compound & symmetry & case & method & remark & result & measured \\
\hline
NaBiO3 & R3c & - & PBEsol & - & average volume per atom 14 Å3/atom & NaBiO3 (R-3): volume = 14.30 Å³/atom (diffraction) \\
barium monoferrite (BaFe$_{2}$S$_{4}$) & I4/m, No. 87 & [100] axis strained uniaxially by -2% & CHGNet 0.3.0 (machine-learned potential) & - & strain energy per atom 0.168 meV atom⁻¹; σ$_{uniaxial}$ (tensile > 0) -0.168 GPa & - \\
B2 AuZn & Pm$\bar{3}$m, No. 221 & - & PBEsol & - & E$_{f}$ -0.2 eV per atom & formation enthalpy = -46.1 kJ/mol (298 K) \\
Ge$_{2}$SiN$_{4}$ & Pm, No. 6 & shear strain of +3.6% between the [001] and [010] directions & AM05 & doubtful & hole effective mass (harmonic mean over directions) 5.958 m0 & - \\
LiTlIn$_{2}$C$_{2}$ & P$\bar{6}$m2, No. 187 & - & PBEsol & - & elastic constant C$_{33}$ 54.97 GPa; elastic constant C$_{44}$ 12.13 GPa & - \\
Bi$_{2}$O$_{3}$ & Fd$\bar{3}$m, No. 227 & - & r²SCAN+D3(BJ) & - & average volume per atom 17 Å3/atom & Bi2O3 (P-421c): volume = 16.88 Å³/atom (diffraction) \\
Zr$_{5}$Al$_{2}$C$_{3}$ & R$\bar{3}$m, No. 166 & [11$\bar{2}$0] axis strained uniaxially by +3% & r²SCAN & - & average volume per atom 17 Å3/atom & - \\
HfSi$_{5}$Ge$_{6}$ & C2, No. 5 & - & SevenNet-l3i5 (machine-learned potential) & - & average volume per atom 23 Å3/atom & - \\
B1 ScP & - & 12 GPa & PBEsol & without LO-TO splitting & ω$_{max}$(Γ) 384 cm^-1 & - \\
Tl$_{2}$TeCl$_{6}$ & Fm$\bar{3}$m, No. 225 & - & LDA & - & unit-cell edge length a 9.708 angstrom; density 5.437 g cm⁻³; average distance from each atom to its closest neighbor 2.712 angstrom & a = 10.11 Å (K2PtCl6 type) \\
Pb$_{3}$SiO$_{8}$ & Cmmm, No. 65 & - & PBE & - & density 8.376 g cm⁻³; average distance from each atom to its closest neighbor 1.970 angstrom; unit-cell edge length a 6.859 angstrom; b-axis length 6.868 angstrom; c-axis lattice parameter 6.545 angstrom; mean Pb-site bond distance (CN = 6) 2.201 angstrom & - \\
WMoCo6 & P-6m2 & +1% uniaxial strain along [11-20] & PBE & - & average volume per atom 12 Å3/atom & - \\
CoSe & P6$_{3}$/mmc, No. 194 & under uniaxial strain of -3.6% in the [0001] direction, other dimensions fixed & PBE & doubtful & mean carrier speed at the Fermi energy 3.461 10⁵ m/s & - \\
Sr$_{2}$CuO$_{2}$I$_{2}$ & I4/mmm, No. 139 & [110] axis strained uniaxially by -2.4% & PBE+D3(BJ) & - & mean transverse strain ε$_{trans}$ 0.798 % & - \\
YLuSi$_{2}$O$_{7}$ & C2/m, No. 12 & under biaxial strain of -1.5% in the (100) plane & PET-OMat-S (machine-learned potential) & - & average volume per atom 13 Å3/atom & - \\
Ge$_{3}$Si$_{3}$N$_{8}$ & Cc, No. 9 & under biaxial strain of +3% in the (001) plane & PBEsol & - & longest N–X distance (X = first-shell neighbor) 1.903 angstrom; perpendicular strain ε$_{⊥}$ along the (001) normal -1.686 % & - \\
SnGeO$_{4}$ & Cmmm, No. 65 & under biaxial strain of +3% in the (001) plane & SevenNet-l3i5 (machine-learned potential) & - & average volume per atom 12 Å3/atom & - \\
Cs$_{2}$NiO$_{2}$ & I4/mmm, No. 139 & under biaxial strain of -2.4% in the (001) plane & HSEsol & - & net spin moment 0.4 μ_B/atom & - \\
rock-salt ZrB & - & - & PET-OMat-S (machine-learned potential) & - & bulk modulus K 161 GPa & - \\
Ta$_{2}$IrAl & Pmmm, No. 47 & - & PBEsol & - & density 15.21 g cm⁻³; average distance from each atom to its closest neighbor 2.736 angstrom; unit-cell edge length a 2.846 angstrom; b-axis length 4.046 angstrom; c-axis lattice parameter 5.509 angstrom; mean Ir-site bond distance (CN = 12) 2.815 angstrom & - \\
AlB2-type VB$_{2}$ & - & [1$\bar{1}$00] axis strained uniaxially by -0.8% & PBE & without LO-TO splitting & ω$_{max}$(Γ) 942 cm^-1 & - \\
TiPtTe$_{4}$ & P2/m, No. 10 & 4 GPa & PBE+D3(BJ) & - & net spin moment 0.0 μ_B/atom & - \\
K2NiF4-type Ba$_{2}$RuO$_{4}$ & - & - & MACE-MPA-0 (machine-learned potential) & - & average volume per atom 16 Å3/atom & - \\
Ta$_{3}$W$_{3}$C$_{5}$ & Cm, No. 8 & - & MACE-MPA-0 (machine-learned potential) & - & lowest optical phonon frequency at Γ (imaginary shown as negative) 73.43 cm^-1 & - \\
Hf$_{2}$Zr$_{3}$CN$_{4}$ & R$\bar{3}$m, No. 166 & under biaxial strain of +1% in the (0001) plane & PET-MAD-S 1.6 (machine-learned potential) & - & strain energy per atom 2.942 meV atom⁻¹; average of the two in-plane principal stresses (tension taken as positive) 3.858 GPa & - \\
NaAgIn2S4 & C2/m & at 3 GPa & PBEsol & - & longest Na–X distance (X = first-shell neighbor) 2.790 angstrom; volumetric change -4.245 % & - \\
SnSi$_{3}$O$_{8}$ & Immm, No. 71 & - & PBE & - & hole effective mass (harmonic mean over directions) 1.397 m0; total energy with respect to the Cmmm-ordered phase 7.993 meV atom⁻¹ & - \\
Be & Fm$\bar{3}$m, No. 225 & - & PBEsol & - & average volume per atom 8 Å3/atom & Be (P63/mmc): volume = 8.11 Å³/atom (diffraction) \\
MnFePt2Ni4 & C2/m & - & MACE-MPA-0 (machine-learned potential) & - & bulk modulus K 208 GPa & - \\
Pb2SbVO6 & Amm2 & -1% uniaxial strain along [010] & PBEsol & - & net spin moment 0.1 μ_B/atom & - \\
Cs$_{2}$IBr & Fm$\bar{3}$m, No. 225 & - & r²SCAN & - & average volume per atom 45 Å3/atom & - \\
B2AlN3 & Imm2 & - & PBEsol & - & average volume per atom 7 Å3/atom & - \\